## TiNi4Al5 (space group P4/mmm), -1% biaxial strain in the (001) plane
r2SCAN results
V/N: 12.4 Å³/atom

## USn3 (space group P4/mmm)
r2SCAN results
electronic DOS in a window of about ±0.4 eV centered on the Fermi energy: 0.679 states/eV per atom
highest spin magnetic moment among all atomic sites: 2.399 Bohr magnetons

## L12 TaCo3, -3% [111] uniaxial strain
vdW-DF2 results
calculated band-gap energy: 0.00 eV

## NbMnAs (space group P-62m)
PBEsol results
remark: not the ground state; doubtful: the cell's symmetry or starting geometry may have kept it from a lower structure
frequency of the lowest Γ-point optical mode (negative values denote imaginary frequencies): 98.22 cm-1

## AgLi2IrH6 (space group P-3m1)
HSE06 results
calculated band-gap energy: 3.10 eV

## PbZnTe2 (space group R3m), -2% biaxial strain in the (0001) plane
r2SCAN+D3(BJ) results
frequency of the lowest Γ-point optical mode (negative values denote imaginary frequencies): 24.10 cm-1

## Ti4Ni2Si3Ge (space group Amm2), in the unit cell of Ti4Pd2Si3Ge
r2SCAN results
average nearest-neighbor distance: 2.460 Å
⟨d_NN⟩ (Ni site, 4-fold coordination): 2.446 Å

## GdMn2Si2 (space group I4/mmm)
r2SCAN results
V/N: 16.1 Å³/atom

## FeCo2Rh (space group I4/mmm)
PBEsol results
calculated band-gap energy: 0.00 eV

## Ir2PtNi (space group P4/mmm)
mBEEF results
electronic DOS in a window of about ±0.2 eV centered on the Fermi energy: 1.068 states/eV per atom
average electron speed at the Fermi level: 4.138 10⁵ m/s

## C4H6I2N2Zn (space group Cmcm), pressurized to 8 GPa
r2SCAN+D3(BJ) results
cell length a: 7.739 Å
b-axis lattice constant: 9.644 Å
unit cell dimension c: 9.793 Å
theoretical density: 3.647 g cm⁻³
average nearest-neighbor distance: 1.341 Å
shortest I–neighbor distance in the first coordination shell: 2.463 Å
experimental value: C4H6I2N2Zn (Cmcm): a = 8.705, b = 11.391, c = 10.512 Å (220 K, diffraction, on the paper's own axes)

## TaCo2Al3 (space group P4/mmm)
MS0 results
electronic DOS in a window of about ±0.2 eV centered on the Fermi energy: 0.451 states/eV per atom

## InAl4P2As3 (space group Imm2)
PBEsol results
formation enthalpy: -0.43 eV/atom

## hcp Pt (space group P63/mmc)
GW (G0W0 from PBEsol) results
calculated band-gap energy: 0.00 eV
experimental value: Pt (phase not stated): band gap 0 eV (a metal, no gap)

## K2BiRuO6 (space group Fm-3m)
r2SCAN results
elastic stiffness c44: 33.50 GPa
highest spin magnetic moment among all atomic sites: 0.800 Bohr magnetons
transverse wave speed c_T in a polycrystalline solid: 3.105 km/s
Debye temperature from elastic constants: 414.6 K

## FeCu12In3 (space group P4/mmm), +3% [100] uniaxial strain
PBEsol+DMFT results
largest persistent d-electron local moment in the paramagnet: 2.391 Bohr magnetons
largest unscreened (instantaneous) d-shell local moment: 2.619 Bohr magnetons

## HfMn2Hg3 (space group P4/mmm)
r2SCAN results
net magnetic moment μ: 0.00 μ_B/atom

## Re3Pt12Cu (space group P4/mmm)
PBEsol results
elastic stiffness c33: 399.1 GPa
elastic stiffness c44: 136.8 GPa
Hill-averaged Poisson ratio: 0.335
speed of sound (longitudinal, polycrystalline): 4.617 km/s
transverse wave speed c_T in a polycrystalline solid: 2.299 km/s
Debye temperature from elastic constants: 313.6 K

## Rh6PdCu (space group C2)
r2SCAN results
electronic DOS in a window of about ±0.4 eV centered on the Fermi energy: 1.311 states/eV per atom
E − E(C2/m order, 50% unlike pairs): -0.508 meV per atom

## Cu3Au-type TaIr3
HSE06 results
electronic DOS in a window of about ±0.2 eV centered on the Fermi energy: 0.214 states/eV per atom
average electron speed at the Fermi level: 8.448 10⁵ m/s
arithmetic mean of the Voigt and Reuss shear moduli: 246.2 GPa
Young's modulus E in the Hill approximation: 603.0 GPa
elastic stiffness c11: 617.3 GPa
elastic stiffness c12: 239.1 GPa

## ZrPt2S4Se2 (space group P3m1)
rev-vdW-DF2 results
V/N: 20.5 Å³/atom

## demicheleite-(Br) (bismuth sulfobromide) (space group Pnma), +2.4% equibiaxial strain in (010)
r2SCAN+D3(BJ) results
strain energy E_s: 3.414 meV per atom
average in-plane stress (tensile positive): 0.837 GPa

## 4H-tin disulfide, uniaxially strained by +2% along [11-20], zero transverse strain
MACE-MPA-0+D3(BJ) (machine-learned potential) results
strain energy E_s: 3.785 meV per atom
uniaxial normal stress (compression negative): 2.656 GPa

## BiInO3 (bismuth indate) (space group Pna2_1), -1.6% [010] uniaxial strain
PBEsol results
hole effective mass (harmonic mean over directions): 2.203 mₑ
strain energy E_s: 1.509 meV per atom
uniaxial normal stress (compression negative): -1.990 GPa

## delafossite CuAlO2 (space group R-3m), +1% uniaxial strain along [0001]
HSE06 results
average transverse strain: -0.213 %

## Mg2HfO4 (space group C2/m)
HSE06 results
calculated band-gap energy: 5.55 eV

## CoPt7 (space group Fm-3m)
HSE06 results
calculated band-gap energy: 0.00 eV

## ZrICl (space group P-1)
HSE06+D3 results
calculated band-gap energy: 0.96 eV

## Nb3W5 (space group Im-3m)
PET-OMat-S (machine-learned potential) results
V/N: 16.9 Å³/atom

## AsSI (arsenic sulfoiodide) (space group P-1)
rVV10 results
formation enthalpy: -0.41 eV/atom

## C54H58Ge2 (space group P-1)
HSE06+D3(BJ) results
calculated band-gap energy: 1.13 eV

## Heusler FeCo2Ge (space group Fm-3m)
r2SCAN results
calculated band-gap energy: 0.00 eV